First-principles data

rock-salt calcium sulfide, +1.5% biaxial strain in the (001) plane, other dimensions held; GGA-PBEsol (remark: doubtful); electron effective mass 0.41 electron masses
pyrite-type gold diantimonide, at 2 GPa; PET-OMAD-S (machine-learned potential) (remark: without LO-TO splitting); highest zone-center phonon 167 cm⁻¹
aluminum phosphate (AlPO4) in I-4; GW (G0W0@PBEsol); theoretical smallest direct gap 9.024 eV
niobium carbide (NbC) in P-6m2, on the lattice of NbN; PET-OMAD-S (machine-learned potential); bulk modulus 336 GPa; vs expt.: unstrained NbC (Fm-3m): bulk modulus 296 GPa
Y2C in R-3m, +1.5% biaxial strain in the (0001) plane; r²SCAN; density of states within about 0.2 eV of the Fermi level 0.788 states/eV per atom; mean Fermi velocity 2.140 10⁵ m/s; Drude plasma energy (along c) 1.215 eV; resistivity times mean free path, ρλ (mean over directions) 24.25 10⁻¹⁶ Ω m²; resistivity times mean free path, ρλ (in the basal plane) 18.60 10⁻¹⁶ Ω m²; resistivity times mean free path, ρλ (along c) 61.83 10⁻¹⁶ Ω m²
ZnIn2Se4 in I-4; mBJ; hole mass (harmonic mean over directions) 0.403 m_e
HfZrCO in P3m1, on the lattice of HfZrCN; WC; theoretical band gap 0.00 eV
Pt2Si in I4/mmm, +1.5% biaxial strain in the (001) plane; revPBE; volume 16.2 Å³ per atom; vs expt.: unstrained Pt2Si (I4/mmm): volume 15.49 Å³/atom (diffraction)
ordered In0.5Ga0.5N in P-4m2; GGA-PBEsol; volume 13.3 Å³ per atom
B1 lanthanum phosphide; r²SCAN; density of states within about 0.4 eV of the Fermi level 0.136 states/eV per atom
AlTi2B in P6_3/mmc, on the lattice of Ti2AlC; WC; density of states within about 0.2 eV of the Fermi level 0.750 states/eV per atom
ordered AlP0.5As0.5 in P3m1, -2.4% biaxial strain in the (11-20) plane; GW (G0W0@PBE); theoretical band gap 1.86 eV
Mg2Si in Fm-3m; GGA-PBEsol; shear modulus (Hill average) 46.77 GPa; Young's modulus (Hill average) 109.8 GPa; elastic constant C11 119.3 GPa; elastic constant C12 24.50 GPa; elastic constant C44 46.37 GPa; Poisson's ratio (Hill average) 0.174; vs expt.: shear modulus 47.6 GPa (single crystal, isotropic average of measured single-crystal elastic constants), Young's modulus 117.7 GPa, C11 121 GPa, C12 22 GPa, C44 46.4 GPa (sound velocities), Poisson's ratio 0.18
GaScPAs in R3m; r²SCAN+rVV10 (remark: doubtful: it includes the strain energy of another functional's geometry); formation energy -0.72 eV per atom
TiGe in P6_3/mmc; SCAN (remark: doubtful); mean Fermi velocity 2.824 10⁵ m/s
lithium scandate (LiScO2) in I4_1/amd; r²SCAN; volume 10.2 Å³ per atom
3R-CaSi2 in R-3m; PET-OMAD-S (machine-learned potential) (remark: without LO-TO splitting); highest zone-center phonon 414 cm⁻¹; vs expt.: CaSi2 (layered Zintl phase, R-3m): highest zone-centre phonon 415 cm⁻¹ (powder, Raman spectroscopy)
Al2GaP3 in I-4m2; GGA-PBEsol (remark: without LO-TO splitting); highest zone-center phonon 448 cm⁻¹
cadmium gallium selenide (CdGa2Se4) in I-4, on the lattice of CdGa2S4; GGA-PBEsol; electron effective mass 0.14 electron masses; vs expt.: unstrained CdGa2Se4 (I-4): electron mass 0.14 m_e (single crystal, 13 K, analysis of measured exciton spectra)
NbMoHf2N4 in I-4m2; vdW-DF2; density of states within about 0.2 eV of the Fermi level 0.553 states/eV per atom
InBN2 in P-4m2, -2% biaxial strain in the (001) plane; r²SCAN; energy relative to the unstrained cell 9.923 meV/atom; mean in-plane stress, positive in tension -8.010 GPa
AlGa2As3 in I-4m2; GGA-PBEsol; density 4.750 g/cm³; mean distance to the nearest neighbour 2.455 Å; lattice constant a 4.015 Å; lattice constant c 16.97 Å; mean distance from the As site to its 4 nearest neighbours 2.455 Å
layered RhLiO2; GGA-PBEsol; elastic constant C44 35.35 GPa; Poisson's ratio (Hill average) 0.328; longitudinal speed of sound in a polycrystal 5.626 km/s; transverse speed of sound in a polycrystal 2.846 km/s; elastic Debye temperature 451.6 K
cubic BAs in F-43m, +1.2% biaxial strain in the (001) plane; PBE+D3; theoretical band gap 0.94 eV; vs expt.: unstrained BAs (cubic (zinc blende), F-43m): band gap 1.82 eV (single crystal, 300 K, UV-visible absorption)